Simulation summary

rhombohedral magnesium indium aluminum oxide (MgInAlO$_{4}$) in R3m, #160, at 1.5 GPa by SevenNet-l3i5 (machine-learned potential) → V/N 11 Å3/atom
tetragonal Cd$_{3}$BN$_{3}$ in P4/mmm, #123 by rVV10 → V/N 14 Å3/atom
monoclinic ordered Mg$_{2}$Sn$_{0.5}$Si$_{0.5}$O$_{4}$ in P2/m, #10 by rigid-ion Morse (force field) → V/N 10 Å3/atom
trigonal vanadium molybdenum carbide (VMoC) in P3m1, #156, +0.5% biaxial strain in the (11-20) plane by r2SCAN → V/N 12 Å3/atom
Zr2TiTaSi4 in Pmm2 by PBEsol → V/N 16 Å3/atom
TaSi7C8 in P3m1 by PET-OMat-S (machine-learned potential) → V/N 11 Å3/atom
trigonal tantalum chromium aluminum carbide (TaCrAlC) in P$\bar{3}$m1, #164, at 20 GPa by r2SCAN → V/N 12 Å3/atom
orthorhombic ordered In$_{0.75}$Ga$_{0.25}$As$_{0.25}$Sb$_{0.75}$ in Pmm2, #25 by PET-MAD-S 1.6 (machine-learned potential) → V/N 32 Å3/atom
cubic cesium yttrium bromide (Cs$_{3}$YBr$_{6}$) in Fm$\bar{3}$m, #225 by PET-OMAD-S+D3(BJ) (machine-learned potential) → V/N 43 Å3/atom
fluorite-type scandium dihydride in Fm$\bar{3}$m, #225, +3% biaxial strain in the (001) plane by LDA → V/N 9 Å3/atom; vs observed: unstrained ScH2 (Fm-3m): volume = 9.12 Å³/atom (diffraction)
orthorhombic lanthanum manganese silicide (LaMnSi$_{2}$) in Cmcm, #63, -1% biaxial strain in the (010) plane by MACE-MPA-0 (machine-learned potential) → V/N 19 Å3/atom; vs observed: unstrained LaMnSi2 (Cmcm): volume = 18.86 Å³/atom (293 K, diffraction)
monoclinic tantalum niobium oxide (TaNbO$_{5}$) in Pm, #6, at 3 GPa by PET-MAD-S 1.6+D3(BJ) (machine-learned potential) → V/N 14 Å3/atom
PdNi3Ge2Si2 in Pm, at 10 GPa by PBEsol → V/N 12 Å3/atom
SC16 GaAs in Pa-3 by PBE → V/N 22 Å3/atom; vs observed: GaAs (F-43m): volume = 22.59 Å³/atom (diffraction)
orthorhombic ordered SrHf$_{0.5}$Ti$_{0.5}$O$_{3}$ in Amm2, #38 by PBEsol → V/N 13 Å3/atom
orthorhombic ordered Zn$_{0.5}$Hg$_{0.5}$Se$_{0.5}$Te$_{0.5}$ in Pmm2, #25, +1% biaxial strain in the (100) plane by Stillinger-Weber (force field) → V/N 28 Å3/atom
tetragonal intermetallic MnFePb$_{4}$ in I422, #97 by PBEsol → V/N 22 Å3/atom
trigonal ordered InTe$_{0.25}$Se$_{0.25}$S$_{0.5}$ in P3m1, #156 by PBE+D3(BJ) → V/N 29 Å3/atom
hexagonal intermetallic V$_{3}$Pb in P6$_{3}$/mmc, #194, -0.5% biaxial strain in the (0001) plane by PET-OMat-S (machine-learned potential) → V/N 16 Å3/atom; vs observed: unstrained V3Pb (Pm-3n): volume = 15.04 Å³/atom (diffraction)
In5GaP6 in P3m1, +1.5% uniaxial strain along [0001] by PET-OMat-S+D3(BJ) (machine-learned potential) → V/N 25 Å3/atom
4H-zinc sulfide, -1.5% biaxial strain in the (0001) plane by PET-MAD-S 1.6+D3(BJ) (machine-learned potential) → V/N 19 Å3/atom; vs observed: unstrained ZnS (4-layer polytype, P63mc): volume = 19.81 Å³/atom (diffraction)
K2NiF4-type barium orthostannate, +1.5% biaxial strain in the (001) plane by PET-OMat-S (machine-learned potential) → V/N 17 Å3/atom; vs observed: unstrained Ba2SnO4 (I4/mmm): volume = 16.17 Å³/atom (diffraction)
monoclinic ordered Cd$_{0.5}$Zn$_{0.5}$WO$_{4}$ in P2, #3 by PBE → V/N 12 Å3/atom
monoclinic ordered In$_{0.5}$Al$_{0.5}$Sb$_{0.25}$As$_{0.75}$ in Pm, #6 by PET-OMat-S (machine-learned potential) → V/N 28 Å3/atom